DFT results

With MACE-MPA-0 (machine-learned potential), we obtain for Mn₃MoSe₄ [No. 215] a volume per atom of 22.9 Å³/atom.
Calculations on Ag₃ClI₂ [No. 44] with r2SCAN yield a volume per atom of 32.3 Å³/atom.
Calculations on AsLiSSe [No. 8] (-0.5% biaxial strain in the (100) plane) with r2SCAN yield a volume per atom of 20.4 Å³/atom.
Calculations on SrCa3Ir2Ag2N2 [Pmma] with PET-MAD-S 1.6 (machine-learned potential) yield a volume per atom of 20.5 Å³/atom.
Calculations on In₂Sn₅ [No. 166] with PBEsol yield a volume per atom of 26.2 Å³/atom.
Calculations on Al₂As₃Ga₂P [No. 156] (-1% uniaxial strain along [0001]) with PBEsol yield a volume per atom of 22.0 Å³/atom.
With HSE12, we obtain for TiNi5Cu2 [I4/mmm] (-1.6% biaxial strain in the (001) plane) a volume per atom of 11.1 Å³/atom.
Calculations on Ba₂MnO₆Te [No. 123] (P4/mmm order with 67% unlike pairs) with PBEsol yield a volume per atom of 13.5 Å³/atom. In the lab, Ba2MnO6Te (Fm-3m) shows a volume of 13.84 Å³/atom (100 K, diffraction).
Calculations on Al₇Pd₂Y₃ [No. 166] (-1% uniaxial strain along [0001]) with PBEsol yield a volume per atom of 18.4 Å³/atom.
With PET-OMat-S (machine-learned potential), we obtain for Mo3Cr2 [P4/mmm] a volume per atom of 14.2 Å³/atom.
With r2SCAN, we obtain for HgS₄SnZn₂ [No. 121] (-2% biaxial strain in the (001) plane) a volume per atom of 23.8 Å³/atom.
Calculations on monoclinic Cu₂S₃Si (+1.5% biaxial strain in the (001) plane) with HSE06 yield a volume per atom of 18.2 Å³/atom.